DFT results

We ran r²SCAN on MnSi (Cmcm) and found that its largest atomic moment is 2.38 μB, its magnetisation is 0.00 T, its size of the spin polarisation at Fermi level is 0.00 % and its lead of parallel spins over the best other order is -74 meV per magnetic atom. Experiment gives MnSi (B20, P213) an ordered moment of 0.4 μB (for Mn, approximate, helical ordered state). Experiment gives MnSi (P213) a saturation magnetisation of 0.188 T (field-induced saturation, low temperature).
We ran r²SCAN on Cu5NbO4 (P2/c) (remark: the magnetic order is undecided) and found that its largest atomic moment is 0.33 μB, its magnetisation is 0.00 T, its size of the spin polarisation at Fermi level is 0.00 % and its lead of parallel spins over the best other order is -2 meV per magnetic atom.
We ran HSE06 on CoIr2Te4 (Fd-3m) (remark: the magnetic order is undecided) and found that its largest atomic moment is 2.49 μB, its magnetisation is 0.00 T and its lead of parallel spins over the best other order is -57 meV per magnetic atom.
When monoclinic Be₄MnO₅ (P2₁) is calculated with r²SCAN+U, the largest atomic moment is 3.75 μB, the magnetisation is 0.00 T and the lead of parallel spins over the best other order is -389 meV per magnetic atom.
We ran r²SCAN on tetragonal Ba₃Ir₅O₁₅ (P4/mbm) and found that its largest atomic moment is 0.44 μB, its magnetisation is 0.00 T, its size of the spin polarisation at Fermi level is 0.00 % and its lead of parallel spins over the best other order is -16 meV per magnetic atom.
When CuIn2GeO6 (Pmmn) is calculated with r²SCAN, the largest atomic moment is 0.66 μB, the magnetisation is 0.00 T and the lead of parallel spins over the best other order is -10 meV per magnetic atom.
We ran r²SCAN on AgRuTaO5 (P21/c) and found that its largest atomic moment is 1.19 μB and its lead of parallel spins over the best other order is -110 meV per magnetic atom.
When monoclinic K₂VO(SeO₄)₂ (Cc) is calculated with r²SCAN+U+rVV10 (remark: the magnetic order is undecided), the largest atomic moment is 0.74 μB, the magnetisation is 0.06 T and the lead of parallel spins over the best other order is 0.0 meV per magnetic atom.
We ran r²SCAN on hexagonal Ti₂V₄Mo₃C₉ (P6̄m2) and found that its largest atomic moment is 0.23 μB, its magnetisation is 0.00 T and its size of the spin polarisation at Fermi level is 6 %.
We ran r²SCAN on double perovskite Sr₂TmRuO₆ (remark: 4f moments left out) and found that its largest atomic moment is 1.59 μB, its magnetisation is 0.00 T and its lead of parallel spins over the best other order is -41 meV per magnetic atom. Measurements on it find an ordered moment of 1.5 μB (for Ru, at 10 K, by neutron diffraction, on a powder).
When monoclinic ZrV₂O₅ (P2₁/c) is calculated with r²SCAN+U, the largest atomic moment is 1.49 μB, the magnetisation is 0.00 T and the lead of parallel spins over the best other order is -9 meV per magnetic atom.
We ran r²SCAN+U on rhombohedral TiVO₃ (R3̄) and found that its largest atomic moment is 2.06 μB, its magnetisation is 0.00 T and its lead of parallel spins over the best other order is -210.8 meV per magnetic atom.